Computed values

## PbHfO3 (P21/m), (010) surface, 5.1 Å film
HSE results
calculated band gap: 4.4 eV
lab value: bulk PbHfO3 (perovskite, Pbam): band gap = 3.4 eV (optical measurement)

## Ta2W3Mo2, (10-11)-oriented slab, ca. 11 Å thick, in the ordered crystal's own setting, outermost Ta sites occupied by Al
DFT-LDA results
D(E) averaged from about 0.2 eV below to about 0.2 eV above EF: 0.590 states/eV per atom

## YSeO3F (No. 14), selenium-site gallium (Ga(Se)), substituted fraction x = 1/4
vdW-DF-cx results
total spin magnetic moment of the cell: 1 Bohr magnetons
largest local magnetic moment (spin contribution): 0.265 Bohr magnetons

## LiCu2Si (Fm-3m), (110) surface, 8.0 Å film
PBEsol+D3(BJ) results
remark: doubtful: it includes the strain energy of another functional's geometry
surface formation energy: 2.0 J m-2

## Pd5Ag2Te (No. 107), tellurium-site bromine (Br(Te)), substituted fraction x = 1/4
GGA-PBEsol results
substitution energy E_sub: 1.8 eV

## Na2PtTe2 (No. 36)
HSE results
calculated largest gap near EF: 1.423 eV
calculated occupied-unoccupied gap: 1.423 eV

## ThCu2P2 (P-3m1), (11-20) surface, 7.9 Å film
HSE12s results
remark: doubtful: it includes the strain energy of another functional's geometry
surface formation energy: 1.1 J m-2

## rubidium silver bismuth chloride (No. 87), (100) slab, 11.0 Å thick layer
r2SCAN+D3(BJ)-ATM results
calculated Eg (direct): 2.317 eV